LiCuMn$_{4}$S$_{8}$ [F$\bar{4}$3m, No. 216], in the unit cell of LiCuTi$_{4}$S$_{8}$
functional: PBE
magnetic moment: 0.85 μB/atom

hcp Ta [P63/mmc]
functional: rSCAN
volume: 18.5 Å³/atom
expt.: Ta (P-421m): volume = 18.41 Å³/atom (diffraction)

WGePt [I4mm, No. 107]
functional: PBE
formation energy: 0.28 eV/atom

BaSrZrTiO6 [Pmmm], -1.6% uniaxial strain along [010]
functional: PBE
longest distance from Sr to its first shell of neighbours: 2.901 Å
mean transverse strain: 0.403 %

Ti2SSe3, sheet
functional: HSEsol
remark: doubtful: this k-mesh is coarse for a metal
work function: 5.40 eV

MnSiN$_{2}$ (manganese silicon nitride) [Pna2$_{1}$, No. 33], under biaxial strain of +1% in the (010) plane
functional: PBEsol
volume: 10.5 Å³/atom
expt.: unstrained MnSiN2 (Pna21): volume = 10.83 Å³/atom (diffraction)

CaPd$_{2}$P$_{2}$ [I4/mmm, No. 139]
functional: LDA
density of states within about 0.2 eV of the Fermi level: 0.381 states/eV per atom

Ba$_{2}$SnPbO$_{6}$ [Fm$\bar{3}$m, No. 225]
functional: MACE-MPA-0+D3(BJ) (machine-learned potential)
volume: 15.2 Å³/atom

La$_{2}$PbTiO$_{6}$ [R$\bar{3}$, No. 148]
functional: PBEsol
hole mass (harmonic mean over directions): 0.813 m_e
shear modulus (Hill average): 41.93 GPa
Young's modulus (Hill average): 110.8 GPa
elastic constant C11: 218.0 GPa
elastic constant C12: 109.4 GPa

stannite Cu2HgSiTe4 [I-42m], +1.5% uniaxial strain along [110]
functional: r²SCAN
mean transverse strain: -0.450 %

ordered Hf$_{0.5}$Ti$_{0.5}$O$_{2}$ [Pc, No. 7], +3.6% [010] uniaxial strain, lateral dimensions fixed
functional: PBE
remark: doubtful: the result may have an error that comes from the set-up or the analysis
longest distance from O to its first shell of neighbours: 2.212 Å

α-LiAlO2 [R-3m]
functional: revPBE
remark: doubtful: it includes the strain energy of another functional's geometry
formation energy: -2.61 eV/atom
expt.: LiAlO2 (P41212): formation enthalpy = -1190 kJ/mol (298 K, Kubaschewski's thermochemical tables)

orthorhombic perovskite rubidium niobate
functional: GW (G₀W₀@PBEsol)
calculated band gap: 3.91 eV

GeSc$_{4}$Te$_{7}$ [P$\bar{3}$m1, No. 164]
functional: rev-vdW-DF2
electron effective mass: 0.60 m_e

Fe$_{2}$Co$_{3}$Pt$_{3}$ [Fmmm, No. 69], in the unit cell of Fe$_{2}$Co$_{3}$Ni$_{3}$
functional: PBEsol
remark: doubtful
spin polarisation near the Fermi level: 2.80 %

PbSi$_{4}$CGe$_{4}$ [R3m, No. 160]
functional: r²SCAN
volume: 21.0 Å³/atom

PbSnTe2 [P4/mmm]
functional: PET-MAD-S 1.6 (machine-learned potential)
remark: without LO-TO splitting
highest zone-center phonon: 68 cm-1
expt.: Pb0.5Sn0.5Te (alloy, cubic rocksalt, Fm-3m): highest zone-centre phonon = 29.04 cm⁻¹ (5 K, inelastic neutron scattering)

Ga$_{2}$BP$_{3}$ [Imm2, No. 44], +3% equibiaxial strain in (001), other strain components zero
functional: PBEsol
calculated band gap: 0.66 eV

ordered Mg$_{0.5}$Zn$_{0.5}$O [C2/m, No. 12], pressure: 10 GPa
functional: PBE0@PBE
calculated band gap: 5.21 eV
expt.: Mg0.5Zn0.5O (alloy): band gap = 4.5 eV (film, metastable solid solution)

GaAl$_{2}$As$_{3}$ [Imm2, No. 44]
functional: PBEsol
remark: without LO-TO splitting
highest zone-center phonon: 356 cm-1

VSeTe, sheet
functional: PBE
remark: doubtful: the gap is so narrow that the bands may be inverted
hole mass (harmonic mean over directions): 0.889 m_e

MnNBr [Cmmm, No. 65], pressure: 6 GPa
functional: PBE
volume: 14.8 Å³/atom

Ru2Co3Ag5 [P-6m2]
functional: SevenNet-0 (machine-learned potential)
shear modulus (Hill average): 37.39 GPa
Young's modulus (Hill average): 102.5 GPa
elastic constant C11: 244.4 GPa
elastic constant C12: 156.2 GPa
elastic constant C13: 66.75 GPa
elastic constant C33: 177.8 GPa

ordered W$_{0.375}$Mo$_{0.625}$N [Pmm2, No. 25], Pmm2 site ordering, fraction of unlike pairs = 56%
functional: LDA
remark: without LO-TO splitting
highest zone-center phonon: 625 cm-1

FeGa2Se4 [I-42m]
functional: PET-OMat-S (machine-learned potential)
shear modulus (Hill average): 20.49 GPa
Young's modulus (Hill average): 51.85 GPa
elastic constant C11: 55.06 GPa
elastic constant C12: 32.03 GPa
elastic constant C13: 26.54 GPa
elastic constant C33: 51.99 GPa

hexagonal CsMgCl3 [P63/mmc]
functional: r²SCAN
hole mass (harmonic mean over directions): 2.328 m_e

Al$_{3}$As$_{2}$Sb [Cm, No. 8], in the unit cell of Ga$_{3}$As$_{2}$Sb
functional: PBE
electron effective mass: 0.09 m_e

ordered Zn$_{0.5}$Hg$_{0.5}$Se [P4/mmm, No. 123], pressure: 1.5 GPa
functional: r²SCAN
volume: 21.1 Å³/atom

CuSe (cupric selenide) [P4/nmm, No. 129], -2.25% [100] uniaxial strain, lateral dimensions fixed
functional: PBE+D3(BJ)
lowest optical phonon at the zone centre (negative if imaginary): 115.5 cm⁻¹

Ta2O5 [Pmm2], +0.8% biaxial strain in the (001) plane
functional: SevenNet-l3i5 (machine-learned potential)
remark: doubtful
energy relative to the unstrained cell: 2.303 meV/atom
mean in-plane stress, positive in tension: 3.555 GPa

CdCl2 [R-3m], +1.5% shear strain between [1-100] and [0001]
functional: optB88-vdW
lowest optical phonon at the zone centre (negative if imaginary): 128.3 cm⁻¹

hexagonal gadolinium sesquioxide
functional: r²SCAN
remark: doubtful: it includes the strain energy of another functional's geometry
energy relative to the C2/m structure: 10.32 meV/atom